First-principles data

Compound, Symmetry, System, Theory, Remark, Result, lab value
ordered Sc₀.₅Ga₀.₅N, "P3m1, trigonal", -, r2SCAN meta-GGA, without LO-TO splitting, highest zone-center phonon 635 cm⁻¹, -
FrFeF₆, "R3̄, rhombohedral", constrained to the FrOsF₆ lattice, r²SCAN+rVV10, -, largest spin moment on one atom 2.413 μB, -
strontium aluminum niobate, "I4/m, tetragonal", +2.4% strain applied along the [110] axis, r2SCAN meta-GGA, doubtful, "energy relative to the unstrained cell 4.932 meV/atom; uniaxial stress, positive in tension 5.379 GPa", -
ordered Zr₂In₀.₅Al₀.₅, "P6̄m2, hexagonal", -, PET-OMat-S (machine-learned potential), -, lowest optical phonon at the zone centre (negative if imaginary) 74.91 cm⁻¹, -
TiVPd₈, "P4/m, tetragonal", -, HSE06 hybrid DFT, -, magnetic moment 0.31 μB per atom, -
RbLaF4, P4/mmm, -, PET-MAD-S 1.6 (machine-learned potential), -, volume 18.2 Å³ per atom, "RbLaF4 (Pnma): volume 16.84 Å³/atom (295 K, diffraction)"
Zr2MoAu, Fm-3m, -, r2SCAN meta-GGA, -, volume 19.1 Å³ per atom, -
titanium monofluoride, "R3̄m, rhombohedral", "biaxial ε∥ = -2%, (0001) plane", HSE06+D3(BJ), -, "density of states within about 0.2 eV of the Fermi level 0.238 states/eV per atom; mean Fermi velocity 1.705 10⁵ m/s; energy relative to the unstrained cell 10.27 meV/atom; mean in-plane stress, positive in tension -6.803 GPa", -
AgTlO₂, "C2/m, monoclinic", -, DFT (PBEsol), -, volume 16.1 Å³ per atom, -
ZrRuAl₂, "Cmcm, orthorhombic", -, HSE06 hybrid DFT, -, density of states within about 0.2 eV of the Fermi level 0.604 states/eV per atom, -
KClF₆, "R3̄, rhombohedral", -, DFT (PBEsol), -, static dielectric constant 13.4, -
SrLaCu2P2, P-3m1, -, SOGGA, -, formation energy -0.93 eV per atom, -
Mg2GeO4, Fd-3m, "+3% uniaxial strain along [001], other dimensions held", rigid-ion Morse (force field), without LO-TO splitting, highest zone-center phonon 849 cm⁻¹, "unstrained Mg2GeO4 (Fd-3m): highest zone-centre phonon 777 cm⁻¹ (powder, Raman)"
K2NiF4-type dicalcium silicate, "I4/mmm, tetragonal", "biaxial ε∥ = +1%, (100) plane", PBE0, -, calculated band gap 6.86 eV, -
SrAuIn₂Ge, "I4mm, tetragonal", +0.5% strain applied along the [110] axis, HSE06 hybrid DFT, -, lowest optical phonon at the zone centre (negative if imaginary) 56.30 cm⁻¹, -
TaNbWMo, "I4/mmm, tetragonal", -, PBEsol+DMFT, -, calculated band gap 0.00 eV, -
Cu₃Co, "R3̄m, rhombohedral", -, EAM (force field), -, volume 12.2 Å³ per atom, -
CdZn₄S₃Se₂, "R3m, rhombohedral", -, vdW-DF2, -, hole mass (harmonic mean over directions) 0.254 m_e, -
LaRuGe₂, "R3̄m, rhombohedral", constrained to the LaNiGe₂ lattice, DFT (PBEsol), doubtful, Drude plasma energy (mean over directions) 4.284 eV; Drude plasma energy (in the basal plane) 5.001 eV; Drude plasma energy (along c) 2.243 eV, -
Ba3SrH6Br2, Cm, -, DFT (PBEsol), -, volume 19.9 Å³ per atom, -
AcCuOTe, P4/nmm, -, SevenNet-0 (machine-learned potential), without LO-TO splitting, highest zone-center phonon 391 cm⁻¹, -
YScZr, "P3m1, trigonal", -, DFT (PBEsol), -, lattice constant a 3.283 Å; lattice constant c 8.067 Å; density 4.963 g/cm³; mean distance to the nearest neighbour 3.176 Å, -
CaIrRuSi₂, "I4̄m2, tetragonal", -, PET-OMAD-S (machine-learned potential), -, elastic constant C44 66.77 GPa; Poisson's ratio (Hill average) 0.260; longitudinal speed of sound in a polycrystal 5.383 km/s; transverse speed of sound in a polycrystal 3.066 km/s; elastic Debye temperature 398.3 K, -
RbSnAs, R3m, on the lattice of KSnAs, PBEsol0, -, calculated band gap 1.48 eV, -